First-principles data

r²SCAN run on orthorhombic Ca2Si (Pnma, orthorhombic), -2% strain applied along the [010] axis (remark: without LO-TO splitting) finished: maximum zone-center phonon frequency (no LO-TO splitting) = 273 1/cm
r²SCAN run on In2AsSb (P-4m2), on the lattice of In2PSb (remark: without LO-TO splitting) finished: maximum zone-center phonon frequency (no LO-TO splitting) = 214 1/cm
Stillinger-Weber (force field) run on Cd3SSe2 (I-4m2, tetragonal) (remark: without LO-TO splitting) finished: maximum zone-center phonon frequency (no LO-TO splitting) = 367 1/cm
PET-OMat-S (machine-learned potential) run on Au2Pb (Fd-3m, cubic) (remark: without LO-TO splitting) finished: maximum zone-center phonon frequency (no LO-TO splitting) = 168 1/cm
PBEsol run on TiIrO4 (Cmmm, orthorhombic), +2% strain applied along the [001] axis (remark: without LO-TO splitting) finished: maximum zone-center phonon frequency (no LO-TO splitting) = 765 1/cm
PET-OMAD-S (machine-learned potential) run on CaZn3S4 (P3m1, trigonal) (remark: without LO-TO splitting) finished: maximum zone-center phonon frequency (no LO-TO splitting) = 376 1/cm
PET-MAD-S 1.6 (machine-learned potential) run on Rb4PtPdC4 (P-3m1, trigonal) (remark: without LO-TO splitting) finished: maximum zone-center phonon frequency (no LO-TO splitting) = 1810 1/cm
PBEsol run on HfZrO4 (Pc), -2.4% biaxial strain in the (001) plane, other dimensions held (remark: without LO-TO splitting) finished: maximum zone-center phonon frequency (no LO-TO splitting) = 756 1/cm
rigid-ion Morse (force field) run on rutile SnO2, -1% strain applied along the [001] axis (remark: without LO-TO splitting) finished: maximum zone-center phonon frequency (no LO-TO splitting) = 860 1/cm [experiment: unstrained SnO2 (rutile, P42/mnm): highest zone-centre phonon = 779.2 cm⁻¹ (powder, Raman)]
PBE run on ScAlGaN3 (C2/c, monoclinic) (remark: without LO-TO splitting) finished: maximum zone-center phonon frequency (no LO-TO splitting) = 680 1/cm
PBEsol+D3 run on Mg4S3Te (P3m1) (remark: without LO-TO splitting) finished: maximum zone-center phonon frequency (no LO-TO splitting) = 396 1/cm
PBE+D3(BJ) run on SnPtS2Se2 (Pm, monoclinic), at a pressure of 8 GPa (remark: without LO-TO splitting) finished: maximum zone-center phonon frequency (no LO-TO splitting) = 337 1/cm
LDA run on 4H-GeC (P63mc), +1% biaxial strain in the (0001) plane (remark: without LO-TO splitting) finished: maximum zone-center phonon frequency (no LO-TO splitting) = 787 1/cm
SevenNet-l3i5 (machine-learned potential) run on MgZn4S5 (R3m, rhombohedral) (remark: without LO-TO splitting) finished: maximum zone-center phonon frequency (no LO-TO splitting) = 383 1/cm
PET-MAD-S 1.6 (machine-learned potential) run on GaBNAs (R3m, rhombohedral) (remark: without LO-TO splitting) finished: maximum zone-center phonon frequency (no LO-TO splitting) = 881 1/cm
MACE-MPA-0 (machine-learned potential) run on Li2SO3 (Cc, monoclinic) (remark: without LO-TO splitting) finished: maximum zone-center phonon frequency (no LO-TO splitting) = 898 1/cm
LDA run on CuSbI4 (P2/m, monoclinic) (remark: without LO-TO splitting) finished: maximum zone-center phonon frequency (no LO-TO splitting) = 167 1/cm
PET-OMat-S (machine-learned potential) run on Hf5Al2C3 (R-3m, rhombohedral) (remark: without LO-TO splitting) finished: maximum zone-center phonon frequency (no LO-TO splitting) = 613 1/cm
PET-OMat-S+D3(BJ) (machine-learned potential) run on CuPt-ordered InGaP2 (R3m), at 3 GPa (remark: without LO-TO splitting) finished: maximum zone-center phonon frequency (no LO-TO splitting) = 373 1/cm [experiment: InGaP2 (alloy, F-43m) at ambient pressure: highest zone-centre phonon = 372 cm⁻¹ (infrared transmission)]
MACE-MPA-0 (machine-learned potential) run on Nb3GeO8 (P4/mmm) (remark: without LO-TO splitting) finished: maximum zone-center phonon frequency (no LO-TO splitting) = 585 1/cm
PET-MAD-S 1.6 (machine-learned potential) run on NaCl-type InSb, +1% strain applied along the [111] axis (remark: without LO-TO splitting) finished: maximum zone-center phonon frequency (no LO-TO splitting) = 98 1/cm [experiment: unstrained InSb (F-43m): highest zone-centre phonon = 179.5 cm⁻¹ (300 K, THz-TDS and far-FTIR reflectivity)]
PBEsol run on WMo3 (P2/m) (remark: without LO-TO splitting) finished: maximum zone-center phonon frequency (no LO-TO splitting) = 265 1/cm
MACE-MPA-0 (machine-learned potential) run on HfV5CN5 (P3m1, trigonal) (remark: without LO-TO splitting) finished: maximum zone-center phonon frequency (no LO-TO splitting) = 494 1/cm
PET-OMat-S (machine-learned potential) run on GdAgPb (P63/mmc) (remark: without LO-TO splitting) finished: maximum zone-center phonon frequency (no LO-TO splitting) = 142 1/cm